HSE06 gives NiNb2 in I4/mcm an atomic volume of 15 Å³/atom.

HSE03 gives HfGe3Zr4N2 in Fmmm an atomic volume of 18 Å³/atom.

r²SCAN gives Al2Ba2O5 in C2/m an atomic volume of 14 Å³/atom.

PBEsol gives Rb2KAu3Bi2 in R-3m (at 2 GPa) an atomic volume of 30 Å³/atom.

In the lab, GeF4 (I-43m) at ambient pressure shows a volume of 16.50 Å³/atom (diffraction). r2SCAN+rVV10 gives tetrafluorogermane in I-43m (at 1 GPa) an atomic volume of 14 Å³/atom.

r²SCAN gives TaLaBa2O6 in C2/m (-2% biaxial strain in the (001) plane) an atomic volume of 16 Å³/atom.

BEEF-vdW gives NiIrW2 in Pmm2 (+3% uniaxial strain along [100]) an atomic volume of 15 Å³/atom.

Experiment gives unstrained CaMoO4 (I41/a) a volume of 12.99 Å³/atom (298 K, diffraction). PBEsol predicts that scheelite-type calcium molybdenum oxide (+2% biaxial strain in the (110) plane) has an atomic volume of 13 Å³/atom.

In experiments on Pd2Ta (Immm), the volume is 15.36 Å³/atom (diffraction). r²SCAN gives Pd2Ta in Immm an atomic volume of 16 Å³/atom.

PET-OMAD-S+D3(BJ) (machine-learned potential) predicts that Cd2Cu2Ba2S5 in C2/m (-1% uniaxial strain along [001]) has an atomic volume of 21 Å³/atom.

HSE06 gives PbAg2SiSTe3 in Cm an atomic volume of 30 Å³/atom.

r2SCAN+SOC gives Ti6InSn in P-6m2 an atomic volume of 18 Å³/atom.

SCAN+rVV10 predicts that V2AlC MAX phase in P63/mmc (+1.5% uniaxial strain along [1-100]) has an atomic volume of 12 Å³/atom.

PET-MAD-S 1.6+D3(BJ) (machine-learned potential) predicts that Hg4CdMg2S7 in R3m (+0.5% biaxial strain in the (0001) plane) has an atomic volume of 25 Å³/atom.

HSE06 gives TiMg2Se4 in Fd-3m (at 1.5 GPa) an atomic volume of 23 Å³/atom.

MACE-MPA-0 (machine-learned potential) predicts that W3HfC2As2 in P3m1 has an atomic volume of 14 Å³/atom.

HSE06 predicts that Sc5Y3Sr4O16 in Pm has an atomic volume of 13 Å³/atom.

Measurements on unstrained TiGe2 (Fddd) find a volume of 15.97 Å³/atom (diffraction). r²SCAN gives TiSi2-type titanium digermanide (+2% biaxial strain in the (100) plane) an atomic volume of 16 Å³/atom.

In experiments on BI3 (P63/m), the volume is 38.48 Å³/atom (diffraction). vdW-DF-C09 gives BI3 in P63/m an atomic volume of 36 Å³/atom.

HISS gives Sc2LaNS2 in P-3m1 an atomic volume of 17 Å³/atom.

MS-PBEl gives TlKSeS in Ima2 (+2.25% uniaxial strain along [010]) an atomic volume of 31 Å³/atom.

HSE06 predicts that SnLi2MgSe3Te in Cm has an atomic volume of 27 Å³/atom.

SOGGA predicts that VZn2N3 in Cmc21 has an atomic volume of 11 Å³/atom.

LDA gives BeRbP in P-6m2 an atomic volume of 21 Å³/atom.